Simulation summary

At the vdW-DF-cx level, barium sulfide (Ba2S3) (I41md) shows a calculated Eg of 1.29 eV.
At the vdW-DF-C09 level, Mn3Ni3Sn2 (Amm2) (remark: doubtful: it includes the strain energy of another functional's geometry) shows a formation enthalpy of 0.05 eV per atom.
According to r2SCAN, NaNb4O5F (P4/mmm) (-1% (001) biaxial strain) has a mean density of states in a window of roughly ±0.4 eV centred on EF of 0.203 states/eV per atom, an energy relative to the unstrained structure of 4.556 meV per atom and a mean in-plane stress (negative in compression) of -5.363 GPa.
At the rev-vdW-DF2 level, titanium rhenium selenide (TiReSe4) (P-6m2) shows a volume per atom of 21.1 A^3/atom.
At the RPBE level, strontium gallium aluminum silicide (SrGaAl2Si) (P-3m1) (remark: doubtful: it includes the strain energy of another functional's geometry) shows a formation enthalpy of -0.25 eV per atom.
According to PBEsol, V2Co3Cu3 intermetallic (C2/m) has a lattice parameter a of 8.049 Å, a lattice constant b of 3.441 Å, a unit-cell edge length c of 7.135 Å, a crystallographic density Dx of 8.839 g/cm^3, an average nearest-neighbor distance of 2.414 Å and a lattice parameter β (conventional cell) of 116.8 deg.
Experimentally, unstrained SiC (3-layer polytype, F-43m) has a highest zone-centre phonon of 795 cm⁻¹ (Raman). At the PET-OMAD-S (machine-learned potential) level, 2H-SiC (P63mc) (-1% uniaxial strain along [0001]) (remark: without LO-TO splitting) shows a highest Γ-point phonon frequency of 850 1/cm.
According to HSE06, InGa2As3 (I-4m2) has a calculated lowest direct bandgap of 0.903 eV.
At the PET-OMat-S (machine-learned potential) level, sodium gadolinium oxide (NaGdO2) (I41/amd) (+1% (001) biaxial strain) shows an energy relative to the unstrained structure of 1.730 meV per atom and a mean in-plane stress (negative in compression) of 1.891 GPa.
At the SevenNet-l3i5 (machine-learned potential) level, TiMo3 intermetallic (Cmmm) shows a wavenumber of the lowest-lying optical phonon at the Brillouin zone centre (negative if imaginary) of 84.27 1/cm.
In the lab, PtIn2 (Fm-3m) shows a volume of 21.37 Å³/atom (diffraction). At the PBE level, fluorite-type PtIn2 shows a volume per atom of 22.7 A^3/atom.
At the PBE level, titanium tantalum nitride (TiTaN2) (R-3m) shows a formation enthalpy of -1.31 eV per atom.
At the PET-MAD-S 1.6 (machine-learned potential) level, titanium niobium nitride (Ti6NbN7) (R-3m) (under uniaxial strain of -0.75% in the [0001] direction) shows an energy relative to the unstrained structure of 0.431 meV per atom and a longitudinal stress in uniaxial tension (+) or compression (−) of -1.981 GPa.
According to PBE, niobium vanadium nitride (Nb5VN3) (Cm) (+0.75% (001) biaxial strain) has a mean density of states in a window of roughly ±0.2 eV centred on EF of 0.465 states/eV per atom, an energy relative to the unstrained structure of 1.915 meV per atom and a mean in-plane stress (negative in compression) of 3.121 GPa.
According to PET-MAD-S 1.6 (machine-learned potential), NiAs-type SnCu (P63/mmc) (+1% [0001] uniaxial strain, lateral dimensions fixed) (remark: without LO-TO splitting) has a highest Γ-point phonon frequency of 212 1/cm.
At the PBEsol level, Pb3ZnS2Se2 (Cm) shows a calculated Eg of 0.74 eV.
According to r2SCAN, SrV2As2O10 (Fdd2) has a max. atomic spin moment ms of 1.090 μB.
According to PBEsol, a 2D sheet of BiTeI (remark: without LO-TO splitting) has a highest Γ-point phonon frequency of 155 1/cm.
At the LDA level, C40 TaSi2 (-2.25% biaxial (11-20) strain at constant perpendicular cell length) shows a mean density of states in a window of roughly ±0.2 eV centred on EF of 0.318 states/eV per atom.
According to PBE, strontium scandium gallium oxide (SrScGaO4) (I4mm) has a volume per atom of 12.7 A^3/atom.
At the MACE-MPA-0 (machine-learned potential) level, Ag2PdSn intermetallic (Pm) shows a wavenumber of the lowest-lying optical phonon at the Brillouin zone centre (negative if imaginary) of 39.28 1/cm.
At the SevenNet-l3i5 (machine-learned potential) level, strontium titanium lead oxide (Sr2TiPbO6) (P4/mmm) shows a volume per atom of 13.9 A^3/atom.
According to r2SCAN, lead tin niobium oxide (Pb2SnNb3O9) (P-3m1) has a crystallographic density Dx of 7.943 g/cm^3, an average nearest-neighbor distance of 2.191 Å, a lattice parameter a of 5.744 Å, a unit-cell edge length c of 6.994 Å and an avg. NN distance at the Nb site (6 neighbors) of 2.027 Å.
According to vdW-DF2, In4BP3Sb2 (R3m) has a mean density of states in a window of roughly ±0.2 eV centred on EF of 0.162 states/eV per atom.